Pb2CGe [P-4m2] by SG4 => volume 24.4 Å³ per atom
CaLaPtCu [No. 156] by r2SCAN+SOC => volume 25.1 Å³ per atom
Ti2VCN2 [No. 44] by r²SCAN => volume 9.4 Å³ per atom
Ir2RhAl3 [Cmmm], +2% biaxial strain in the (001) plane by MACE-MPA-0 (machine-learned potential) => volume 13.9 Å³ per atom
TaWAl [No. 42] by LDA => volume 16.0 Å³ per atom
α-tantalum hemicarbide by BEEF-vdW => volume 14.0 Å³ per atom [lab value: volume = 13.77 Å³/atom (293 K, diffraction)]
YPd [No. 63] by HSE06 => volume 22.4 Å³ per atom
ScIn3GaN5 [No. 160] by HISS => volume 14.2 Å³ per atom
gadolinium pyrosilicate [No. 12], P = 5 GPa by rigid-ion Morse (force field) => volume 13.1 Å³ per atom [lab value: Gd2Si2O7 (P-1) at ambient pressure: volume = 12.29 Å³/atom (diffraction)]
Ir4P4Te3S [No. 146], ε_biax = +3% in the (0001) plane by MACE-MPA-0 (machine-learned potential) => volume 18.8 Å³ per atom
Cd4SeTe3 [No. 65] by HSE06 => volume 26.8 Å³ per atom
HfIn2Zn [I-4m2] by r2SCAN+SOC => volume 20.3 Å³ per atom
Cu2AgVTe4 [No. 111] by PBEsol => volume 26.3 Å³ per atom
InGa3N4 [Pmm2], at 8 GPa by r²SCAN => volume 11.9 Å³ per atom
YLuZnIn [No. 119] by r²SCAN => volume 23.7 Å³ per atom
BiAlO2S [No. 99] by PBEsol => volume 15.2 Å³ per atom